Calculated properties

compound, space group, system, theory, result, measured
V4Cr2Mn3, "P-3m1, #164", "(11-20) facet, 8.0 Å thin film", r²SCAN, mean distance to the nearest neighbour 2.377 Å; distance between the film's outermost nuclei 6.041 Å; shortest distance between two atoms 2.316 Å, -
In3LaY2Ga3, "Amm2, #38", -, HSE, density of states within about 0.4 eV of the Fermi level 0.467 states/eV per atom, -
TaRhNiZn, "I-4m2, #119", "(100) facet, 7.7 Å thin film", WC, surface energy 2.73 J/m2, -
MgSc2Zn, Fm-3m, "(110) surface, 4.8 Å film", BLYP, work function 2.69 eV, -
In8AlGaAs10, "Cm, #8", -, r2SCAN+rVV10, calculated band gap 0.29 eV, -
NaMgSb, "P4/nmm, #129", -, SevenNet-l3i5 (machine-learned potential), volume 27.8 Å³/atom, volume = 27.57 Å³/atom (diffraction)
ordered In0.75Al0.25P, "R-3m, #166", -, r2SCAN+D4, energy of formation -0.17 eV/atom, -
HfTiMoNi, -, "(110) slab, ca. 9 Å thick", GGA-PBEsol, lattice constant a 4.424 Å; lattice constant b 6.256 Å; mean distance to the nearest neighbour 2.584 Å; height between the outermost atoms 6.715 Å, -